Q: What does PBE give for InAlO3 (R32) (at the lattice parameters of InGaO3)?
A: The mean distance to the nearest neighbour is 2.036 Å and the mean distance from the Al site to its 6 nearest neighbours is 2.016 Å.

In the lab, Sb (Fm-3m) shows a volume of 24.49 Å³/atom (diffraction).
Q: What does PBEsol give for fcc elemental antimony (Fm-3m)?
A: The volume is 26.3 Å³ per atom.

Q: What does PBEsol give for a two-dimensional crystal of moly disulfide (MoS2) (+4% equibiaxial in-plane strain)?
A: The electron affinity is 4.81 eV.

Q: What does PBE give for YBaCuCrO5 (P4mm)?
A: The net magnetic moment is 0.31 μB per atom.